Q: What does DFT-r2SCAN give for Ag_{Ti} in titanium dioxide-II (1-in-8 replacement)?
A: The a-axis lattice constant is 4.562 Å, the b is 5.565 Å, the unit-cell parameter c is 4.929 Å, the mean distance between the dopant and its 6 nearest neighbours is 2.065 Å and the relative change in volume per atom is 2.036 %.

Q: What does DFT-r2SCAN give for Cd_{Hg} in Rh-Hg compound RhHg2 (space group P4/mmm) (1-in-16 replacement)?
A: The a-axis lattice constant is 4.580 Å, the unit-cell parameter c is 3.032 Å, the mean distance between the dopant and its 10 nearest neighbours is 2.985 Å and the relative change in volume per atom is -0.159 %.

Q: What does DFT-r2SCAN give for Zr_{Sc} in Mg-Sc-Co compound MgSc2Co (space group P4/mmm) (1-in-16 replacement)?
A: The a-axis lattice constant is 3.202 Å, the unit-cell parameter c is 7.726 Å, the mean distance between the dopant and its 4 nearest neighbours is 2.684 Å and the relative change in volume per atom is 0.082 %.

Task: estimate the DFT-PBEsol result for S substituting for Br in ThPo2Br2 (space group C2/m) (1 in 12).
Answer: a-axis lattice constant 7.198 Å, b 14.46 Å, unit-cell parameter c 7.390 Å, mean distance between the dopant and its 2 nearest neighbours 2.625 Å and relative change in volume per atom -0.848 %

Q: What does DFT-r2SCAN give for I substituting for Se in La3BiSe2 (space group P-3m1) (1 in 8)?
A: The a-axis lattice constant is 4.499 Å, the unit-cell parameter c is 10.84 Å, the mean distance between the dopant and its 6 nearest neighbours is 3.306 Å and the relative change in volume per atom is 1.672 %.

Task: estimate the DFT-r2SCAN result for the Mg-Ti-Pd compound MgTiPd14 (space group P4/mmm).
Answer: a-axis lattice constant 5.535 Å and unit-cell parameter c 7.830 Å

Q: What does DFT-r2SCAN give for RhCo2Ag (space group P3m1)?
A: The a-axis lattice constant is 2.669 Å and the unit-cell parameter c is 8.630 Å.

Task: estimate the DFT-PBEsol result for B2 VRu.
Answer: a-axis lattice constant 2.971 Å, density 9.629 g cm⁻³, mean nearest-neighbour (NN) spacing 2.573 Å and average nearest-neighbor distance around V (CN = 8) 2.573 Å
Experiment gives it a = 2.99 Å (diffraction).

Q: What does DFT-r2SCAN give for Mg_{Mn} in rubidium manganese fluoride (Rb2MnF5) (space group P4/mmm) (1-in-4 replacement)?
A: The a-axis lattice constant is 6.119 Å, the unit-cell parameter c is 4.027 Å, the mean distance between the dopant and its 6 nearest neighbours is 2.013 Å and the relative change in volume per atom is 0.116 %.

Q: What does DFT-r2SCAN give for Fe_{Cu} (next to 6 Ag and 6 Cu) in Ag-Cu-Al compound Ag3Cu2Al2 (space group R3m) (1-in-8 replacement)?
A: The a-axis lattice constant is 2.836 Å, the unit-cell parameter c is 45.91 Å, the mean distance between the dopant and its 12 nearest neighbours is 2.785 Å and the relative change in volume per atom is 0.428 %.

Task: estimate the DFT-r2SCAN result for Cd3Zn3TeS3Se2 (space group Cm).
Answer: a-axis lattice constant 17.98 Å, b 4.130 Å and unit-cell parameter c 8.273 Å

Task: estimate the DFT-r2SCAN result for Ni5GeAs2 (space group Immm).
Answer: a-axis lattice constant 3.601 Å, b 4.994 Å, unit-cell parameter c 11.22 Å, density 8.488 g cm⁻³, mean nearest-neighbour (NN) spacing 2.351 Å and smallest interatomic separation 2.327 Å